| compound | space group | case | observed | theory | remark | result |
|---|---|---|---|---|---|---|
| Ga3As2Sb | No. 31 | - | - | HLE17 | - | calculated band gap 0.00 eV |
| InGa5P3Bi3 | P3m1 | - | - | r²SCAN | - | D_calc 6.139 g cm⁻³; mean NN distance 2.525 Å; unit-cell edge length a 4.186 Å; lattice constant c 21.09 Å; ⟨d_NN⟩ (Bi site, 4-fold coordination) 2.717 Å |
| NiCu2 | No. 139 | keeping the NiAu2 lattice | - | HSEsol | - | average DOS within approximately ±0.2 eV of the Fermi level 0.374 states/eV per atom; mean carrier speed at the Fermi energy 6.701 10⁵ m/s |
| BaNi3 | No. 166 | - | - | HSE06 | - | atomic volume 19.1 Å³ per atom |
| Hf3Se2 | No. 139 | +1.5% axial strain along [110] at fixed cross-section | - | r²SCAN+D3(BJ) | - | mean NN distance 2.733 Å; minimum first-shell coordination distance d_min of Se 2.707 Å; d_max from Se to its first coordination shell 2.838 Å |
| ordered ZrS0.5Se1.5 | No. 164 | - | - | BEEF-vdW | - | elastic stiffness coefficient c13 3.16 GPa; elastic stiffness coefficient c33 15.11 GPa; elastic stiffness coefficient c44 3.50 GPa; Poisson's ratio ν_H in the Hill approximation 0.223 |
| MgO2 | No. 205 | - | - | r²SCAN | - | lowest zone-center optical phonon frequency (negative if imaginary) 228.0 cm⁻¹; directionally averaged lattice thermal conductivity κ_L at room temperature 39.75 W m-1 K-1; isotropic average of the lattice thermal conductivity tensor at room temperature in the absence of isotopic disorder 42.29 W m-1 K-1 |
| CoPdP | P4/nmm | - | - | N12 | - | average DOS within approximately ±0.2 eV of the Fermi level 0.242 states/eV per atom |
| V2Se | No. 129 | keeping the Ta2Se lattice | - | r²SCAN+D3(BJ) | - | mean NN distance 2.572 Å; average distance from the V site to its first coordination shell 2.907 Å |
| LaMn2Ge2N | No. 65 | -2% biaxial strain parallel to (001) | - | HSE06 | - | net magnetization 0.00 Bohr magnetons per atom |
| ZnS | No. 156 | +1% biaxial strain parallel to (10-10) | unstrained ZnS (F-43m): band gap = 3.7 eV (295 K, optical transmission) | HSE06 | - | calculated minimum vertical band gap 3.185 eV; strain energy 1.671 meV/atom; average in-plane stress (tensile positive) 1.332 GPa |
| V6N | No. 162 | - | - | r²SCAN-L | - | average DOS within approximately ±0.2 eV of the Fermi level 1.381 states/eV per atom |
| Al3InS4Se2 | No. 8 | - | - | GGA-PBEsol | doubtful | directional harmonic mean hole mass ⟨1/m_h*⟩⁻¹ 0.765 m_e |
| Mg4La2Zn3Hg | No. 38 | - | - | PET-OMat-S (machine-learned potential) | - | atomic volume 23.8 Å³ per atom |
| CsRb2KF4 | No. 44 | - | - | SG4 | doubtful | directional harmonic mean hole mass ⟨1/m_h*⟩⁻¹ 3.178 m_e |
| Mg2Hg2Se3Te | R3m | +2% biaxial strain in the (11-20) plane | - | HSE06 | - | atomic volume 30.2 Å³ per atom |
| MoB2 | I41/amd | - | - | optB88-vdW | - | average DOS within approximately ±0.2 eV of the Fermi level 0.435 states/eV per atom |
| GeSi5 | No. 119 | -2% strain applied along the [110] axis | - | GGA-PBEsol | - | atomic volume 20.3 Å³ per atom |
| LuCuSi | No. 186 | under biaxial strain of +3% in the (0001) plane, other dimensions fixed | - | HSE06 | - | calculated band gap 0.00 eV |
| Cd3GeI8 | No. 166 | +1% biaxial strain parallel to (0001) | - | TPSS | - | calculated minimum vertical band gap 2.384 eV |
| MgAs2O6 | No. 162 | - | - | GGA-PBEsol | - | bulk elastic modulus 141 GPa |
| Na2LiCe3S6 | No. 12 | - | - | GGA-PBEsol | - | atomic volume 22.8 Å³ per atom |
| BaCaAu4Si4 | No. 65 | - | - | SevenNet-0 (machine-learned potential) | - | atomic volume 20.7 Å³ per atom |
| SrSb | No. 194 | - | - | r²SCAN | - | atomic volume 37.4 Å³ per atom |